Simulation summary

Within r2SCAN meta-GGA, NiNb4S8 in P63/mmc is found to have a K_0 of 80 GPa.
B4 Hg1 Mo5 in Pmmm was studied in r2SCAN meta-GGA, where its heat of formation equals -0.3 eV/atom.
Within r2SCAN meta-GGA, Au7 Rb3(110) in Cmmm is found to have a meta-GGA (r2SCAN) adsorption energy for *H of -0.56 eV, an E_ads of OOH (r2SCAN) of 2.94 eV and a r2SCAN adsorption energy of H relative to that of OOH of -3.50 eV.
Within HSE06 hybrid DFT, O4 V1 Zn2 in Imma is found to have a heat of formation of -2.0 eV/atom.
Within r2SCAN meta-GGA, As2 Co1 Ni1 in P3̄m1 is found to have a heat of formation of -0.2 eV/atom.
A substitutional iron impurity at the gallium site (FeGa) in Ga1 In1 O4 Zn1 in R3m was studied in the study of a defect (r²SCAN, along one configuration coordinate), where its full width at half height of the defect luminescence band at 300 K equals 0.65 eV and its total Huang-Rhys (HR) factor of the defect centre equals 11.2.
In experiments on Mn1 Sb2 Se4 (C2/m), the band gap is 0.31 eV (powder, infrared diffuse reflectance). Within HSE06 hybrid DFT, Mn1 Sb2 Se4 in C2/m is found to have a calculated band-gap energy of 1.3 eV.
When GaSb (F-43m) is measured, the band gap is 0.7 eV (zincblende, 300 K). Within DFT-LDA, zinc-blende GaSb is found to have a calculated band-gap energy of 0.1 eV.
Within r2SCAN meta-GGA, the (31-3) surface of Pd5Au5In2 in C2/m is found to have a surface energy per unit area of 1.1 J m-2.
Within HSE06 hybrid DFT, Cu2CdSnTe3S in Cm is found to have a valence band complexity factor N_v*K* from HSE06 of 0.9, a minimum effective mass of holes over all directions at the HSE06 level of 0.30 m0, a HSE06-calculated hole mass m_h along the highest-mass direction of 1.24 m0, a smallest HSE06-calculated vertical energy distance from the hole band to the next band near the VB edge of 0.06 eV, an assured N_v*K* for holes (HSE06) of 0.9 and an assured hole density-of-states effective mass (HSE06) of 0.46 m0.
Within a search for surface states (r²SCAN), ZnAl2GeN4 in Pmn21 (remark: may differ on a face or cut of like energy) is found to have a calculated energy range of the band gap covered by surface states of 1.86 eV, a calculated energy by which filled surface states extend into the bandgap of 0.94 eV and a calculated intrusion of empty surface bands into the bulk gap of 0.92 eV.
Within r²SCAN+rVV10, Bi8 Ge7 Mo1 Te20 in Cm is found to have a modulus of elasticity in shear of 16 GPa and a modulus of elasticity in tension of 41 GPa.
Heusler MgNi2In in Fm-3m was studied in revTPSS, where its crystal density equals 7.55 g/cm3 and its total DOS at the Fermi energy equals 0.58 per eV per atom.
O1 Ti3 Zn2(221) in P4₁32 was studied in r2SCAN meta-GGA (remark: on the Zn side of (221), next to Ti), where its energy barrier for H₂ dissociation from the molecularly adsorbed state (r²SCAN) equals 0.10 eV, its r²SCAN co-adsorption energy of adjacent H₂ fragments equals -2.07 eV and its r2SCAN TS energy for H₂ dissociation relative to the gas-phase molecule and clean surface equals -0.29 eV.
Within r2SCAN meta-GGA, the (001) surface of Pd6Ag3Ge in P21/m is found to have a vacuum work function of 4.4 eV.
Within r²SCAN+U, orthorhombic CaVO3 in Pnma (remark: without LO-TO splitting) is found to have a maximum zone-center phonon frequency (no LO-TO splitting) of 743 cm⁻¹.
Within r2SCAN meta-GGA, As12 Be8 P4 Sn7 Ti1(11̄0) in P1 (remark: may be polar) is found to have a surface energy per unit area of 0.9 J m-2.
Within r²SCAN+rVV10, without spin-orbit coupling, averaged at 300 K, over all directions, O6 Ru1 Sc1 Sr2 in C2/m is found to have an avg. m_h* of 2.68 m0.
Si1 Ta1 in Immm (temperature: 1600) was studied in PET-MAD, by classical dynamics at 300 K, where its linear thermal expansivity at 300 K by molecular dynamics using a universal machine-learned force field equals 6.3 ×10⁻⁶ K⁻¹.
Y2Rh3Al9 in Cmcm was studied in r2SCAN meta-GGA, where its magnetization M equals 0.0 μB/atom.
Within r2SCAN meta-GGA, ordered Ta₀.₂₅Nb₀.₇₅ in Fm3̄m is found to have a modulus of elasticity in shear of 37 GPa and a modulus of elasticity in tension of 105 GPa.
Within r²SCAN+rVV10, Al2 C1 Te1 in I4̄2d is found to have a mean atomic volume of 19 Å3/atom.
Within the study of adsorption in HSE06 (starting from r²SCAN's structures), Cd2 N4 Si1 Sn1(010) in Pmn2₁ is found to have a CO adsorption energy (HSE06) of -0.66 eV.
Within r2SCAN meta-GGA, O2 Pb1 Sr1 in P2₁/m is found to have a crystal density of 6.59 g/cm3, an energy above the convex hull of competing phases of 20 meV per atom and a crystal binding energy relative to isolated atoms of 4.67 eV/atom.
Cr1 Mo2 in Cmcm was studied in r2SCAN meta-GGA, where its modulus of elasticity in shear equals 118 GPa and its modulus of elasticity in tension equals 299 GPa.
Within r2SCAN meta-GGA, Ir3 Ni1 in I4/mmm is found to have a crystal density of 19.65 g/cm3, an energy above the convex hull of competing phases of 17 meV per atom, a crystal binding energy relative to isolated atoms of 6.47 eV/atom and a total DOS at the Fermi energy of 1.00 per eV per atom.
Al2 Ca2 O5 in Ima2 was studied in GW (G0W0@r²SCAN), where its calculated band-gap energy equals 6.4 eV.
Within HSE06 hybrid DFT, Cs4 Si1 Te4 in P4̄3n is found to have a calculated minimum direct band gap of 2.82 eV and a calculated band gap with SOC of 2.68 eV.
Li3 O4 Sb1 in P2/c was studied in HSE06 hybrid DFT, where its calculated minimum direct band gap equals 5.25 eV and its calculated band gap with SOC equals 5.15 eV.
Within a calculation of effective masses (r²SCAN on HSE06's structure, without spin-orbit coupling), orthorhombic Ba₂SiO₄ in Pnma is found to have a splitting between the spin-up and spin-down conduction band minima of 0.00 eV, a CB to CB+1 separation ΔE at the CBM k-point of 0.20 eV, a minimum VB1–VB2 splitting over states near the VBM of 0.00 eV, a hole effective mass in the lightest direction of 1.61 m0, a hole effective mass in the heaviest direction of 22.99 m0 and an absolute VBM offset between spin channels of 0.00 eV.
Within r2SCAN meta-GGA, Ca5 O6 Sr1 in C2/m is found to have a mean atomic volume of 14 Å3/atom.
N8 Ti1 Zr6 in Fm3̄m was studied in r2SCAN meta-GGA, where its magnetization M equals 0.0 μB/atom.